Simulation summary

[hybrid DFT (HSE06)] perovskite lanthanum indate: lattice parameter a = 5.944 angstrom, b = 8.250 angstrom, unit-cell parameter c = 5.716 angstrom, density = 7.150 g/cm^3, average distance from each atom to its closest neighbor = 2.206 angstrom, average nearest-neighbor distance around In (CN = 6) = 2.173 angstrom; vs experiment: a = 5.932, b = 8.214, c = 5.718 Å (powder XRD, on the paper's own axes)
[DFT (r2SCAN)] triclinic Cu₁₀In₅B₅Se₁₈Br₂ (No. 1), middle pair: lattice parameter a = 10.32 angstrom, b = 10.23 angstrom, unit-cell parameter c = 10.71 angstrom, minimum Br–Br separation = 4.445 angstrom